DFT results

revPBE run on tetragonal MgNaAs (#129), -1.5% uniaxial strain along [001] finished: volume = 24.1 Å3/atom [experiment: unstrained MgNaAs (P4/nmm): volume 23.26 Å³/atom (diffraction)]
GGA-PBE run on monoclinic Cr2Cl5 (#15) finished: largest on-site spin moment = 3.268 μB
HSE06 hybrid DFT run on trigonal Mo2SeTe3 (#156), +0.5% biaxial strain in the (0001) plane finished: computed smallest direct gap = 1.198 eV
optB88-vdW run on trigonal Ga3AlPb4Si4H4 (#156) finished: computed electronic band gap = 0.00 eV
GGA-PBE run on WS2, atomically thin sheet (remark: without LO-TO splitting) finished: top zone-centre optical mode = 426 cm^-1
GGA-PBEsol run on rhombohedral AgSbTeSe (#160) finished: heat of formation = -0.12 eV atom⁻¹
PET-MAD-S 1.6+D3(BJ) (machine-learned potential) run on rhombohedral Sb2Te3 (#166), at 4 GPa finished: softest optical mode frequency at q = 0 (negative if unstable) = 61.03 cm^-1
optB88-vdW run on rhombohedral Zr5AsPTe4 (#160), +1% biaxial strain in the (0001) plane finished: near-Fermi-level density of states (DOS, window half-width ≈ 0.4 eV) = 0.352 states/eV per atom
GGA-PBEsol run on trigonal GdYO3 (#156), +1% uniaxial strain along [1-100] finished: magnetic moment per atom = 1.40 Bohr magnetons per atom
GGA-PBEsol run on rhombohedral AlAuN2 (#160) finished: near-Fermi-level density of states (DOS, window half-width ≈ 0.2 eV) = 0.582 states/eV per atom, mean Fermi speed = 2.938 10⁵ m/s
GGA-PBEsol run on tetragonal AgTe2Se (#139) (remark: doubtful) finished: near-Fermi-level density of states (DOS, window half-width ≈ 0.2 eV) = 0.516 states/eV per atom
GGA-PBE run on orthorhombic ZnAs (#61), +1.2% uniaxial strain along [010] (remark: doubtful: the k-points may have missed a band edge, or a crossing of bands) finished: computed electronic band gap = 0.31 eV [experiment: unstrained ZnAs (Pbca): band gap 0.9 eV (diffuse reflectance)]
MACE-MPA-0 (machine-learned potential) run on orthorhombic NbTiZrN3 (#44), +1.6% biaxial strain in the (001) plane finished: energy relative to the unstrained structure = 6.599 meV per atom, average of the two in-plane principal stresses (tension taken as positive) = 5.928 GPa
GGA-PBE run on hexagonal Co3Ta2P (#194) finished: unit-cell parameter a = 4.824 Å, lattice parameter c = 7.459 Å
GGA-PBE run on hexagonal TiSiC2 (#186), +3% uniaxial strain along [0001] (remark: without LO-TO splitting) finished: top zone-centre optical mode = 744 cm^-1
GGA-PBE run on NbZrCN (P4/mmm), at 12 GPa finished: computed electronic band gap = 0.00 eV
PBE+D3(BJ) run on monoclinic Sn9Pb (#5), at 1 GPa finished: D(EF) = 0.442 states/eV per atom
RPBE run on Y2CdSe4 (Fd-3m), at 1 GPa finished: hole effective mass mh* harmonically averaged over directions = 0.357 m₀
MACE-MPA-0 (machine-learned potential) run on rhombohedral SnFe4Si3 (#146) finished: volume = 12.4 Å3/atom
PET-OMat-S (machine-learned potential) run on rhombohedral In2Sc2YN5 (#160), +1.6% biaxial strain in the (0001) plane finished: volume = 13.1 Å3/atom
GGA-PBEsol run on rhombohedral CrTiC2 (#166), -0.8% biaxial strain in the (11-20) plane finished: near-Fermi-level density of states (DOS, window half-width ≈ 0.2 eV) = 0.483 states/eV per atom, mean Fermi speed = 2.875 10⁵ m/s, energy relative to the unstrained structure = 2.511 meV per atom, average of the two in-plane principal stresses (tension taken as positive) = -5.367 GPa
rev-vdW-DF2 run on tetragonal V4NbSi3 (#140) finished: volume = 13.7 Å3/atom
GGA-PBEsol run on monoclinic ZnCo3F8 (#10) finished: largest on-site spin moment = 2.629 μB
PET-MAD-S 1.6 (machine-learned potential) run on hexagonal HfSiC2 (#186) finished: G_VRH = 70.92 GPa, Young's modulus (Voigt–Reuss–Hill average) = 185.5 GPa, elastic stiffness constant C11 = 280.3 GPa, elastic stiffness constant C12 = 95.56 GPa, elastic stiffness constant C13 = 89.85 GPa, elastic stiffness constant C33 = 343.8 GPa
GGA-PBE run on orthorhombic SiGe (#44) finished: computed electronic band gap = 0.47 eV [experiment: Si0.5Ge0.5 (alloy, amorphous): optical gap 1.43 eV (film, hydrogenated a-Si,Ge:H, about 50 at.% Ge, magnetron sputtered, Tauc plot)]
GGA-PBEsol run on trigonal Mg3PSb (#156) finished: average electron effective mass = 0.25 m₀
GGA-PBEsol run on hexagonal NiRuPd2Ge2 (#187), at 7.5 GPa finished: volume = 13.2 Å3/atom
PBE+U run on orthorhombic VK8O6 (#36) finished: volume = 21.5 Å3/atom
MACE-MPA-0 (machine-learned potential) run on hexagonal GaVP (#189) finished: bulk modulus B0 = 116 GPa
PET-MAD-S 1.6 (machine-learned potential) run on rhombohedral Ge9Si (#160) finished: bulk modulus B0 = 64 GPa
LDA (VWN) run on rock salt YSe, at 2 GPa finished: near-Fermi-level density of states (DOS, window half-width ≈ 0.2 eV) = 0.482 states/eV per atom, mean Fermi speed = 8.661 10⁵ m/s
EAM (force field) run on cubic Fe4NiCo3 (#229) finished: G_VRH = 61.38 GPa, Young's modulus (Voigt–Reuss–Hill average) = 164.6 GPa, elastic stiffness constant C11 = 199.8 GPa, elastic stiffness constant C12 = 158.8 GPa, elastic stiffness constant C44 = 122.7 GPa, polycrystalline Poisson's ratio ν (Hill average) = 0.341